Simulation summary

Compound	Space group	Case	Method	Remark	Highest phonon wavenumber at q = 0 (without LO–TO splitting) [cm^-1]	experiment
Cu2InGaSe2S2	Fmm2	-	SevenNet-l3i5 (machine-learned potential)	without LO-TO splitting	296	-
Fr2LuAgBr6	Fm-3m	-1.5% uniaxial strain along [110]	r2SCAN	without LO-TO splitting	185	-
AlGa₅P₄As₂	P3m1	uniaxially strained by +2% along [112̄0], zero transverse strain	PET-OMat-S (machine-learned potential)	without LO-TO splitting	422	-
Al₂InPdBa	I4mm	-	SevenNet-l3i5 (machine-learned potential)	without LO-TO splitting	238	-
CdBaSe₂	P6₃/mmc	-	SG4	without LO-TO splitting	177	-
SrVF6	R-3m	+1% biaxial strain in the (11-20) plane	HSE06	doubtful: the cells may differ in a second way, such as a distortion that only some of them made, so their differences needn't come from the stated change; without LO-TO splitting	644	-
V₂TaC₂	R3̄m	-	SevenNet-0 (machine-learned potential)	without LO-TO splitting	513	-
L12 Rh₃Ti	-	uniaxially strained by +3% along [001], zero transverse strain	r2SCAN	without LO-TO splitting	205	-
HfIn₂N₃	P3̄m1	-	PET-OMat-S (machine-learned potential)	without LO-TO splitting	442	-
MgCu₂GeTe₄	I4̄	-	PET-MAD-S 1.6 (machine-learned potential)	without LO-TO splitting	266	-
cubic perovskite BaNbO3	Pm-3m	-	PET-OMAD-S (machine-learned potential)	without LO-TO splitting	523	-
Rh₂Nb	Cmcm	-	r2SCAN	without LO-TO splitting	219	-
CsLiH4N2	Pm	-	PBEsol	without LO-TO splitting	3418	-
BiRuSe	P2₁/c	-	PET-OMAD-S (machine-learned potential)	without LO-TO splitting	275	-
AlFe₂Zr₂	Immm	-1.5% [100] uniaxial strain	r2SCAN	without LO-TO splitting	346	-
ordered Mg₀.₂Cd₀.₈Se	R3m	+2.4% biaxial strain parallel to (0001), zero out-of-plane strain	PBEsol	without LO-TO splitting	279	-
GaAgSc	P6̄m2	+1.5% [11̄00] uniaxial strain	PBEsol	without LO-TO splitting	214	-
Hf3TaP4	P3m1	-	r2SCAN	without LO-TO splitting	408	-
NiRh₃Ca₂	R3̄m	-2% [11̄00] uniaxial strain	PBEsol	without LO-TO splitting	275	-
CaBaOSe	P6₃mc	-	SevenNet-0 (machine-learned potential)	without LO-TO splitting	563	-
NiCoO2	R-3m	-	CHGNet 0.3.0 (machine-learned potential)	without LO-TO splitting	546	-
2H-germanium	-	-	optB88-vdW	without LO-TO splitting	273	highest zone-centre phonon 299 cm⁻¹ (4-layer polytype, powder, Raman)
GaSnCsCl₆	P312	-	MACE-MPA-0+D3(BJ) (machine-learned potential)	without LO-TO splitting	276	-
MgBa₃O	Pm3̄m	-2% biaxial strain parallel to (001)	SOGGA	without LO-TO splitting	149	-